DFT results

| Compound | Space group | Case | Method | Volume [Å³ per atom] | lab value |
|---|---|---|---|---|---|
| C₁₈H₁₅IF₃NO | P1 | - | SevenNet-l3i5+D3(BJ) (machine-learned potential) | 10.5 | - |
| Bi2STeH2 | P-3m1 | - | DFT-LDA | 18.4 | - |
| BaGe₆ | Cmcm | - | DFT (PBEsol) | 23.4 | volume = 22.73 Å³/atom (293 K, diffraction) |
| S₃W₂ | P2₁/m | +1% biaxial strain parallel to (001) | DFT (r2SCAN) | 16.9 | - |
| Sc8Ge4P | R-3m | at 5 GPa | MACE-MPA-0 (machine-learned potential) | 20.0 | - |
| Ag₃Ba₂Sn₃SrY₃ | Imm2 | - | r²SCAN+rVV10 | 29.0 | - |
| carbon bisulfide (CS₂) | C2/c | - | rVV10 | 25.4 | - |
| LaAlTa2O8 | I-4 | - | DFT (r2SCAN) | 11.6 | - |
| C₆H₇NO₃ | P2₁/m | - | rVV10 | 9.1 | volume = 9.54 Å³/atom (200 K, diffraction) |
| MgS₂Se₂Zn₃ | Fmm2 | - | DFT (PBEsol) | 21.6 | - |
| Hg2Al3GaTe8 | C2 | - | DFT (r2SCAN) | 32.9 | - |
| InN₄Sc₃ | C2/c | +3% biaxial strain parallel to (001) | DFT (PBEsol) | 12.1 | - |